Hf3S in P6322, #182 | r2SCAN meta-GGA | near-Fermi-level density of states (DOS, window half-width ≈ 0.2 eV): 0.538 states/eV per atom | VRH shear modulus G: 45.80 GPa | Hill-averaged Young's modulus: 123.1 GPa | elastic constant C11: 187.8 GPa | elastic constant C12: 97.89 GPa | elastic constant C13: 109.5 GPa
indium(III) antimonide in Pmna, #53 | r2SCAN meta-GGA | distance from Sb to its farthest first-shell neighbor: 3.191 Å
Ag4Mg5Tl in P4/mmm, #123, biaxially strained by +4.5% in the (001) plane, cell otherwise fixed | r2SCAN meta-GGA | reflectivity at 589 nm: 81.36 % | real part of the complex refractive index at 589 nm: 1.115 | k at 589 nm: 4.411 | real part of the complex refractive index at 193 nm: 0.519 | k at 193 nm: 1.314
MgLa2HfO6 in R-3, #148, lattice fixed to that of MgLa2GeO6 | evGW0@PBEsol | calculated minimum direct band gap: 8.413 eV
Zr2PdCu in P4/mmm, +1% uniaxial strain along [110] | EAM (force field) (remark: doubtful: it relaxed to a cell whose proportions differ from the given one's by over 8%) | strain energy Es: 0.375 meV per atom | uniaxial stress (tension positive): 0.676 GPa
CrFe3 in P4/mmm, #123 | BLYP (remark: doubtful) | ΔEf: 0.07 eV atom⁻¹
C2H6Se6 in P21/c, #14, -1.5% strain applied along the [010] axis | HSE06+D3 | average volume per atom: 20.5 Å³/atom
Mo3S2Te4 in P3m1, #156, lattice fixed to that of Sn3S2Te4 | r²SCAN+rVV10 | near-Fermi-level density of states (DOS, window half-width ≈ 0.2 eV): 0.560 states/eV per atom | near-EF spin polarization: 92.56 % | maximum spin magnetic moment on a single atom: 2.158 μ_B
Ga4Al4Se7S in P3m1, #156 | rVV10 | hole conductivity effective mass (directional harmonic mean): 0.267 m₀
Mg2Ge2P3As in Pm, #6, P1 site ordering, fraction of unlike pairs = 58% | r2SCAN meta-GGA | calculated VBM–CBM gap: 0.00 eV
Na2ScRuO6 in P4/mmm, P4/mmm order with 67% unlike pairs | rev-vdW-DF2 (remark: doubtful: it includes the strain energy of another functional's geometry) | total energy with respect to the Fm-3m-ordered phase: 64.43 meV per atom
potassium tetratitanate in C2/m, #12 | AM05 | calculated minimum direct band gap: 3.250 eV; vs lab value: band gap = 3.54 eV (optical absorption edge)
Sc3PdNi2 in P4/mmm, #123 | DFT (PBEsol) | average volume per atom: 16.0 Å³/atom
Lu4NO3 in Pm-3m, #221, lattice fixed to that of Sc4NO3 | r2SCAN meta-GGA | ν (Hill average): 0.289 | vL (polycrystal): 6.213 km/s | vt (polycrystal): 3.383 km/s | elastic-constant Debye temperature TD: 504.4 K
Co3Ag4Cu in P2/m, #10 | DFT (PBEsol) | calculated VBM–CBM gap: 0.00 eV
Fe5RhCu2 in I4/mmm | MACE-MPA-0 (machine-learned potential) | bulk modulus: 164 GPa